Simulation summary

Ca3Ir2Au (space group P4/mmm) by vdW-DF (remark: doubtful) => mean density of states in a window of roughly ±0.2 eV centred on EF 0.290 states/eV per atom
TaPt2 (space group Immm) by r2SCAN meta-GGA => volume 16 Å3/atom [experimental value: TaPt2 (Cmcm): volume 15.90 Å³/atom (diffraction)]
MoTaC2 (space group P3m1) by r2SCAN meta-GGA => calculated VBM–CBM gap 0.0 eV
PdAg5 (space group Cmmm) by r2SCAN meta-GGA => lowest zone-center optical phonon frequency (negative if imaginary) 96.47 1/cm
tungsten triselenide (space group Pm-3m), (001)-plane biaxial strain: +0.8% by vdW-DF-cx => volume 30 Å3/atom
AuBiTe2 (space group R-3m) by r2SCAN meta-GGA (remark: without LO-TO splitting) => top zone-centre optical mode 122 1/cm
TiCuB (space group P-3m1) by r2SCAN+rVV10 => ΔEf -0.5 eV atom⁻¹
monoclinic tungsten diphosphide, (100)-plane biaxial strain: -1.5% by HSE06 hybrid DFT => calculated VBM–CBM gap 0.0 eV [experimental value: unstrained WP2 (Cmc21): band gap 0 eV (a metal, no gap)]
In3Ga3Sb2P4 (space group Cm) by PET-MAD-S 1.6 (machine-learned potential) => volume 26 Å3/atom
MgCd3O4 (space group P-43m) by r2SCAN meta-GGA => VRH Poisson's ratio 0.405, longitudinal sound velocity vl (polycrystalline) 4.950 km/s, speed of sound (shear waves, polycrystal) 1.979 km/s, Debye temperature derived from elastic moduli 269.5 K
BaSr2Ca3 (space group P4/mmm) by r2SCAN meta-GGA => lattice parameter a 4.773 Å, unit-cell parameter c 13.48 Å, crystal density 2.340 g/cc, average nearest-neighbour interatomic distance 4.032 Å, mean separation ⟨d⟩ between strontium and its 14 closest neighbors 4.295 Å
SrCu2Sn2 (space group C2/m), -1% axial strain in the [001] direction by r2SCAN+D3(BJ) => volume 22 Å3/atom
LaZrSi3 (space group P6_3/mmc) by r2SCAN meta-GGA => electrical resistivity at 300 K 25 μΩ·cm
ZnTiO3 (space group P-1) by PBEsol+DMFT => maximum long-time d-shell magnetic moment in the paramagnetic phase 0.027 Bohr magnetons, maximum equal-time d-shell moment 1.194 Bohr magnetons
ScZrCuZn (space group P4mm) by WC (remark: doubtful: a missing or small moment may come from starting with too little spin, or none) => mean density of states in a window of roughly ±0.2 eV centred on EF 1.227 states/eV per atom, mean carrier speed at the Fermi energy 1.848 10⁵ m/s, maximum local spin moment 0.000 Bohr magnetons
Ni2AgSb (space group Fm-3m) by r2SCAN meta-GGA => volume 14 Å3/atom
WTiMo2Te8 (space group Pmm2) by r2SCAN+rVV10 => volume 26 Å3/atom
Mo2RuCu (space group Fm-3m) by r2SCAN meta-GGA => volume 14 Å3/atom
ScCd3AlO6 (space group R3m) by DFT (PBEsol) => direction-averaged hole mass mh (harmonic mean) 3.388 m₀, Hill shear modulus 28.19 GPa, VRH-averaged elastic modulus E 79.14 GPa, elastic stiffness constant C11 172.9 GPa, elastic stiffness constant C12 103.8 GPa
Na2YAgI5Br (space group P1) by r2SCAN meta-GGA => lowest zone-center optical phonon frequency (negative if imaginary) 22.58 1/cm
In2AlP2As (space group I-4m2) by r2SCAN meta-GGA => average electron effective mass 0.11 m₀
Cs2K2OBr2 (space group I4/mmm) by DFT (PBEsol) (remark: without LO-TO splitting) => top zone-centre optical mode 249 1/cm
Rb2SrSnPbSe4 (space group Cm) by DFT (PBEsol) => volume 33 Å3/atom
RbCa2Cl5 (space group Immm), 3 GPa by DFT (PBEsol) (remark: without LO-TO splitting) => top zone-centre optical mode 293 1/cm